Crystal, Space group, System, Theory, Result, experimental value
In3Ga, Cmmm, -1.5% biaxial strain in the (100) plane, DFT-PBEsol, theoretical energy gap 0.00 eV, -
Rh5Ga2As, Pbam, +1% biaxial strain in the (100) plane, DFT-PBEsol, average DOS within approximately ±0.4 eV of the Fermi level 0.541 states/eV per atom; strain energy Es 2.427 meV per atom; mean in-plane stress (negative in compression) 2.960 GPa, -
TaNb2C3, Amm2, -, optB88-vdW, average volume per atom 11.7 Å³ per atom, -
LuNaSSe, I4_1md, "+1.5% uniaxial strain along [110], other dimensions held", PBE+D3, electron effective mass m* 0.37 m0, -
AlAs, -, -, HSE06@PBE, theoretical energy gap 2.14 eV, band gap 2.16 eV
Sb3AsSe3, R3m, on the lattice of Tl3AsSe3, DFT-PBEsol, theoretical Eg^dir 0.730 eV, -
Cd3STe2, Cm, -2.4% biaxial strain in the (001) plane, DFT-r2SCAN, directionally averaged hole effective mass (harmonic mean) 0.232 m0; strain energy Es 8.682 meV per atom; mean in-plane stress (negative in compression) -1.695 GPa, -
GeSi5C5Sn, Cm, -, PET-MAD-S 1.6 (machine-learned potential), Debye temperature from elastic wave velocities 750.4 K, -